Simulation summary

DFT-PBE predicts that the (010) surface of Pt2GeSi in Pmc21 (18.2 Å film) has a work function of 4.6 eV.

DFT-PBEsol gives the (010) surface of NiPdSi2 in P21/m (3.4 Å film) a work function of 4.6 eV.

optB88-vdW predicts that an atomically thin sheet of GeSe2 in P-3m1 (1 layer) (remark: doubtful) has a work function of 6.0 eV.

DFT (LDA) predicts that the (100) surface of ScNbSi2 in Pmn21 (7.4 Å film) has a work function of 3.8 eV.

DFT-PBEsol gives the (010) surface of Pd3Rb2Se4 in Fddd (11.1 Å film) a work function of 4.2 eV.

DFT-PBEsol gives the (11-20) surface of Si2CGe in R3m (6.7 Å film) a work function of 4.5 eV.

DFT-PBE gives the (001) surface of pyrite-type PdSe2 (6.2 Å film) a work function of 5.1 eV. As measured, PdSe2 (puckered pentagonal layered, Pbca) has a work function of 4.88 eV (film, 20 layers, Kelvin probe force microscopy).

PBEsol+D3 predicts that an antimony-on-tellurium substitution (site 4 of 4) in a sheet of Ga3Te2Se (1 in 12) has a work function of 5.1 eV.

DFT-PBE predicts that the (110) surface of B2 AlNi (12.2 Å film) has a work function of 4.6 eV. Measurements on the (110) surface of AlNi (Pm-3m) find a work function of 4.81 eV (CsCl structure (B2), (110) face, photoemission low-energy cutoff).

DFT-PBE gives the (010) surface of MnRuO4 in Cmmm (12.8 Å film) (remark: doubtful) a work function of 6.0 eV.

DFT-PBEsol predicts that the (111) surface of Li3As in Pm-3m (11.4 Å film) has a work function of 3.8 eV.

revPBE+D3(BJ) gives a sulfur-on-iodine substitution in a sheet of MgBrI (1 in 12) (remark: doubtful) a work function of 5.9 eV.